HSEsol predicts that BaSnO$_3$ (barium stannate) (Imma) has a calculated bandgap of 2.29 eV. Experimentally, BaSnO3 (cubic perovskite, Pm-3m) has a band gap of 2.95 eV (single crystal, optical transmission). r2SCAN+rVV10 gives a (11-20)-oriented surface of CsBiF$_6$ (cesium hexafluorobismuthate) (R-3) (8.2 Å thick film) a CBM depth below vacuum of 6.62 eV. PET-MAD-S 1.6 (machine-learned potential) gives CdZrSb2 (P3m1) a bulk modulus of 41 GPa. DFT (PBE) gives a neutral molybdenum vacancy in a sheet of MoReS$_4$ (calculated in a cell of 36 atoms) an electronic DOS in a window of about ±0.4 eV centered on the Fermi energy of 0.170 states/eV per atom. MACE-MPA-0 (machine-learned potential) predicts that Ti$_3$Co$_3$SiGe$_2$ (P-6) has a formation energy from the elements of -0.66 eV per atom. DFT (PBE) predicts that SnGe3 (P63mc) has an electronic DOS in a window of about ±0.4 eV centered on the Fermi energy of 0.100 states/eV per atom. HSE06@PBE gives the (001) surface of KNa2AuO2 (Pnnm) (7.9 Å film) a calculated bandgap of 2.55 eV. DFT (PBEsol) gives a (001)-oriented MoCo$_2$B$_4$ surface (Immm) (18.6 Å thick film) an electronic DOS in a window of about ±0.2 eV centered on the Fermi energy of 0.363 states/eV per atom. hybrid DFT (HSE06) predicts that a sheet of Sb2Se2Te (R3m) (1 layer) (remark: doubtful) has an E$_{vac}$ − E$_{VBM}$ of 5.73 eV. DFT (PBE) gives a neutral hafnium-on-beryllium antisite defect (site 6 of 10) in Be$_{24}$HfMn (C2/m) (26 atoms per supercell, pure elements as reference) a formation enthalpy of 0.63 eV. DFT (r2SCAN) gives a neutral phosphorus vacancy (next to 3 Al and 1 In) in In$_2$AlP$_3$ (P3m1) (24 atoms per supercell, pure elements as reference) a formation enthalpy of 3.83 eV. DFT-LDA gives PdNi (R-3m) an electronic DOS in a window of about ±0.4 eV centered on the Fermi energy of 1.587 states/eV per atom, a degree of spin polarisation around E$_F$ of -51.47 % and a maximum local spin moment of 0.764 μB. PET-OMat-S (machine-learned potential) gives phosphorus on the silicon site in ordered Ge$_{0.875}$Si$_{0.125}$ (P3m1) (1 out of 4) a substitution energy E$_{sub}$ of 0.17 eV. DFT (r2SCAN) predicts that a neutral N vacancy (next to 1 In, 4 Sc and 1 Y) in YSc2InN4 (I4/mmm) (32-atom cell) has a mean radial displacement of the defect's first coordination shell (positive outward) of 0.052 angstrom and a maximum displacement of a host atom from its unrelaxed position of 0.210 angstrom. DFT-LDA predicts that a neutral N vacancy (next to 4 In and 2 Y) in YIn3N4 (Pm-3m) (32-atom cell, from the pure elements) (remark: doubtful: it includes the strain energy of another functional's geometry) has a formation enthalpy of 1.48 eV. DFT (r2SCAN) gives a neutral magnesium vacancy (site 1 of 6) in ordered Mg$_3$Sb$_{0.5}$As$_{1.5}$ (Cm) (calculated in a cell of 30 atoms) a mean radial displacement of the defect's first coordination shell (positive outward) of 0.038 angstrom and a maximum displacement of a host atom from its unrelaxed position of 0.252 angstrom. PBE+D3(BJ) gives zinc on the gallium site in ordered In$_{0.5}$Ga$_{0.5}$S (P-3m1) (biaxial ε$_∥$ = +0.75% on (0001), 12.5% Zn) a lattice parameter along the a axis of 3.751 angstrom, a unit-cell parameter c of 15.61 angstrom, a ⟨d⟩ from the doped site to its 4 NNs of 2.429 angstrom and a lattice volume change on a per-atom basis of -1.215 %. DFT (PBEsol) gives antimony on the tellurium site (site 2 of 2) in ordered CdS$_{0.25}$Se$_{0.25}$Te$_{0.5}$ (R3m) (1 out of 8) (remark: doubtful: the moment doesn't fit the electron count, so bands are partly filled on this k-mesh) a calculated energy gap between occupied and unoccupied states of 0.000 eV. DFT (PBEsol) gives Heusler TiCo$_2$Sn an electronic DOS in a window of about ±0.4 eV centered on the Fermi energy of 0.523 states/eV per atom and a maximum local spin moment of 1.013 μB. Experiment gives TiCo2Sn (Fm-3m) an ordered moment of 1.03 μB (for Co, Moment per Co). DFT (PBEsol) predicts that a (11-20)-oriented NaYbS$_2$ surface (R-3m) (5.8 Å thick film) (remark: 4f levels left out) has a calculated E$_g$ (direct) of 1.773 eV. DFT (r2SCAN) predicts that Ga$_2$AlP$_2$As (P3m1) has a hole conductivity effective mass (directional harmonic mean) of 0.218 m₀. DFT (PBE) predicts that a (110)-oriented rock salt cesium chloride surface (Fm-3m) (7.3 Å thick film) has a CBM depth below vacuum of 1.37 eV. DFT (PBEsol) predicts that the (100) surface of ZrO2 (P42/nmc) (7.2 Å film) has an E$_{vac}$ − E$_{VBM}$ of 5.91 eV. hybrid DFT (HSE06) predicts that a (11-20)-oriented ordered Cd$_{0.5}$Hg$_{0.5}$Se$_{0.5}$Te$_{0.5}$ surface (R3m) (4.5 Å thick film) has a CBM depth below vacuum of 3.56 eV.